compound, symmetry, system, theory, remark, result, measured
orthorhombic ZrNbTi2Si4, "Cmmm, No. 65", -, PET-OMat-S (machine-learned potential), without LO-TO splitting, highest Γ-point phonon frequency 384 cm⁻¹, -
hexagonal copper(II) sulphide, "P6_3mc, No. 186", -, DFT (r2SCAN), -, mean atomic volume 17.2 A^3/atom, CuS (P63/mmc): volume 17.01 Å³/atom (diffraction)
hexagonal AgTiAl2, "P-6m2, No. 187", -, DFT-PBE, -, density of states N(E) averaged over approximately EF ± 0.2 eV 0.508 states/eV per atom; average Fermi velocity 3.701 10⁵ m/s; Drude plasma energy ħω_p averaged over directions 3.713 eV; ab-plane unscreened plasma frequency 4.295 eV; c-axis Drude plasma frequency 2.117 eV; direction-averaged ρλ 16.78 10⁻¹⁶ Ω m², -
CuSbOSe, R3m, -, PBE+U, -, computed minimum direct energy gap 1.321 eV, -
hexagonal AlInO3, "P6_3/mmc, No. 194", -, DFT (r2SCAN), -, mean atomic volume 10.9 A^3/atom, -
cubic perovskite caesium cadmium fluoride, -, "-2.4% biaxial strain in (001), no Poisson relaxation", PW91, -, conduction-band effective mass 0.40 m_0, -
Mg2CdZnO4, R3m, at 1.5 GPa, PET-OMat-S (machine-learned potential), -, mean atomic volume 10.7 A^3/atom, -
tetragonal Cs2SrV4O12, "P4/mmm, No. 123", at 3 GPa, MACE-MPA-0 (machine-learned potential), -, mean atomic volume 18.6 A^3/atom, Cs2SrV4O12 (P4/mmm) at ambient pressure: volume 18.40 Å³/atom (diffraction)
rhombohedral NiCu5Al2, "R-3m, No. 166", -, DFT-PBEsol, -, mean atomic volume 11.8 A^3/atom, -
trigonal CoNiCu, "P3m1, No. 156", "-3% [1-100] uniaxial strain, lateral dimensions fixed", DFT-PBE, -, density of states N(E) averaged over approximately EF ± 0.2 eV 1.077 states/eV per atom; average Fermi velocity 2.998 10⁵ m/s; spin polarization near the Fermi level -68.15 %; largest on-site spin moment 1.616 μ_B; E_strain 10.47 meV atom⁻¹; stress along the uniaxial loading direction (positive for tension) -10.49 GPa, -
tetragonal MgGeO2, "P4/nmm, No. 129", -, SevenNet-l3i5 (machine-learned potential), doubtful: it includes the strain energy of another functional's geometry, E_form -1.64 eV per atom, -
orthorhombic Hf2ZrNbO8, "Pmm2, No. 25", -1% equibiaxial strain in (001), PET-OMat-S (machine-learned potential), -, E_strain 3.818 meV atom⁻¹; average in-plane stress (σxx + σyy)/2 (tensile > 0) -5.522 GPa, -
L10 TiGa, -, +0.8% equibiaxial strain in (001), SevenNet-0 (machine-learned potential), -, E_strain 0.713 meV atom⁻¹; average in-plane stress (σxx + σyy)/2 (tensile > 0) 0.874 GPa, -
tetragonal copper monoxide, "P4/nmm, No. 129", -, hybrid DFT (HSE06), -, computed band gap 0.00 eV, -
rhombohedral ScZnAlO4, "R3m, No. 160", -1% equibiaxial strain in (0001), MACE-MPA-0 (machine-learned potential), -, E_strain 2.099 meV atom⁻¹; average in-plane stress (σxx + σyy)/2 (tensile > 0) -3.065 GPa, -
tetragonal sodium lanthanum titanate, "I-42m, No. 121", +1.2% equibiaxial strain in (001), DFT-PBEsol, -, mean atomic volume 11.6 A^3/atom, -
hexagonal TaNbC2, "P-6, No. 174", at 7.5 GPa, AM05, -, mean atomic volume 11.6 A^3/atom, -
zinc-blende AlAs, F-43m, "+2.4% uniaxial strain along [001], other dimensions held", DFT-PBE, -, ⟨dNN⟩ 2.502 Å; shortest As–X distance (X in the first shell) 2.502 Å; longest center-to-vertex distance in the As coordination polyhedron 2.502 Å, -
orthorhombic WMo, "Ama2, No. 40", -, DFT-PBEsol, -, density of states N(E) averaged over approximately EF ± 0.2 eV 0.417 states/eV per atom, -
δ2-molybdenum mononitride, -, uniaxial strain ∥ [1-100]: +1.5%, DFT-PBEsol, -, computed band gap 0.00 eV, "unstrained MoN (phase not stated): band gap 0 eV (a metal, no gap)"
tetragonal Y2AgGa, "P4/mmm, No. 123", -, PET-OMat-S (machine-learned potential), -, G_VRH 24.07 GPa; isotropic Young's modulus in the Voigt–Reuss–Hill (VRH) scheme 64.08 GPa; elastic stiffness c11 75.42 GPa; elastic stiffness c12 56.44 GPa; elastic stiffness c13 56.18 GPa; elastic stiffness c33 82.22 GPa, -
monoclinic Ge2SiC, "Cm, No. 8", -, r²SCAN+rVV10, "doubtful: the k-mesh, or the interpolation on it, may be too coarse", density of states N(E) averaged over approximately EF ± 0.2 eV 0.334 states/eV per atom, -
Si2GeSb4, P21/m, -, DFT-PBE, -, mean atomic volume 33.1 A^3/atom, -
tetragonal Sr2ZrNbO6, "P4/mmm, No. 123", -, SevenNet-0 (machine-learned potential), -, E_form -2.99 eV per atom, -